Computed values

Cu2YSi (space group Cmcm) by r²SCAN => density of states within about 0.2 eV of the Fermi level 0.443 states/eV per atom
Al6Tl4TiHf (space group Fmm2) by r²SCAN => density of states within about 0.4 eV of the Fermi level 0.434 states/eV per atom
ReLaRb2N4 (space group I-4) by r²SCAN => mean electron effective mass 0.70 m_e
Pb3MgSe2Te2 (space group Cmm2) by r2SCANh => theoretical smallest direct gap 1.240 eV
Ba2NiAg3Si2 (space group P3m1), at 6 GPa by HSEsol+SOC => theoretical band gap 0.00 eV
rubidium ferrate (space group Cmcm) by PBEsol => volume 19.5 Å³/atom
AlYBaO4 (space group I4mm) by SevenNet-l3i5 (machine-learned potential) => lowest optical phonon at the zone centre (negative if imaginary) 80.83 cm⁻¹
Sn3MgC4N8 (space group R-3m) by LDA => mean electron effective mass 0.54 m_e
C5H5N3O (space group P-1), at 4 GPa by HSE06+D3(BJ) (remark: without LO-TO splitting) => highest zone-center phonon frequency 3622 cm-1
Ga5In2PSb6 (space group R3m), +3.6% uniaxial strain along [0001], other dimensions held by PBEsol => energy relative to the unstrained cell 10.97 meV/atom, uniaxial stress, positive in tension 3.371 GPa
U2SbN2 (space group P-3m1) by PBEsol => net magnetic moment 0.57 μB/atom
OsRbCsO4 (space group I-4) by HSE06 => theoretical band gap 2.53 eV
YCuS2 (space group P-4m2) by PBEsol => theoretical band gap 1.22 eV
Sb2Au2Sn (space group P3m1) by PBEsol => theoretical band gap 0.00 eV
KHgCl3 (space group Pm-3m) by HSE12s (remark: doubtful) => theoretical band gap 0.91 eV
Al2GaAs3 (space group P3m1) by optB88-vdW => theoretical smallest direct gap 1.054 eV
BaSnS3 (space group Cmcm) by HSE12+SOC => volume 24.5 Å³/atom
Sn3Hf2Se10 (space group P-3m1) by HSE06+D3(BJ) => theoretical band gap 1.17 eV
ZnPt2Co (space group P4mm) by PBEsol+DMFT => largest lasting moment of a d shell in the paramagnet 1.229 μB, largest instantaneous moment of a d shell 1.692 μB, mass enhancement of the quasiparticles 3.158
Bi4CaSrBa2Cu4 (space group C2/m) by r²SCAN => density 7.258 g/cm³, mean distance to the nearest neighbour 2.944 Å, lattice constant a 19.90 Å, lattice constant b 4.656 Å, lattice constant c 8.059 Å, β of the conventional cell 113.9 °
Y2Zn2Cd (space group P4/mbm) by HSE06 (remark: doubtful) => density of states within about 0.2 eV of the Fermi level 0.569 states/eV per atom
InBi (space group I4/m) by PET-OMAD-S (machine-learned potential) => volume 29.3 Å³/atom; vs experiment: InBi (P4/nmm): volume 29.88 Å³/atom (diffraction)
TaIr3Ga2 (space group P4/mmm), at 5 GPa by HSE06 (remark: doubtful) => elastic constant C11 500.1 GPa
potassium manganese chloride (space group Pm-3m), -3% biaxial strain in the (111) plane, other dimensions held by evGW@r2SCAN => theoretical band gap 7.15 eV